schuetteite (Hg₃SO₆) (P3₁21) (+2.4% equibiaxial strain in (0001)) was studied in LDA, where its computed minimum direct band gap equals 0.485 eV. Within HSE06@PBE, ZnGePAs (I2₁2₁2₁) (+1% [010] uniaxial strain) is found to have a computed minimum direct band gap of 1.249 eV. Cd2ZnBr6 (P-3m1) (on the lattice of Cd2ZnCl6) was studied in PBE+D3(BJ), where its computed minimum direct band gap equals 2.904 eV. gallium aluminum phosphide (GaAl₂P₃) (P3m1) was studied in PBEsol, where its computed minimum direct band gap equals 2.024 eV. mercury gallium sulfide (HgGa₂S₄) (Ama2) ((001) plane strained biaxially by +2.4%, remaining dimensions unchanged) was studied in PBEsol, where its computed minimum direct band gap equals 0.565 eV. As measured, unstrained HgGa2S4 (I-4) has a smallest direct gap of 2.84 eV. Within PBE, cadmium magnesium tin oxide (CdMgSn₂O₆) (R3) is found to have a computed minimum direct band gap of 1.738 eV. Within r2SCAN, SrAl2ZrO6 (R32) (on the lattice of BaAl2ZrO6) is found to have a computed minimum direct band gap of 3.937 eV. GeO₂ (Pa3̄) (pressure: 6 GPa) was studied in PBE0@PBE, where its computed minimum direct band gap equals 3.801 eV. Experimentally, GeO2 (rutile, P42/mnm) at ambient pressure has a band gap of 4.68 eV (10 K, optical absorption). silver tantalum niobium oxide (Ag₂TaNbO₆) (R3̄) was studied in PBE, where its computed minimum direct band gap equals 1.564 eV. Within mBJ, beta-Ge₃N₄ is found to have a computed minimum direct band gap of 3.620 eV. Within PBE0@PBE, gallium sulfide (GaS) (P6̄m2) is found to have a computed minimum direct band gap of 3.108 eV. As measured, GaS (hexagonal layered, P63/mmc) has a smallest direct gap of 3.1 eV. tantalum oxide (Ta₂O₅) (Cm) (applied [001]–[010] shear of +0.75%) was studied in HSE06@PBE, where its computed minimum direct band gap equals 5.146 eV. Measurements on unstrained Ta2O5 (Amm2) find a band gap of 4.0 eV (powder, diffuse reflectance).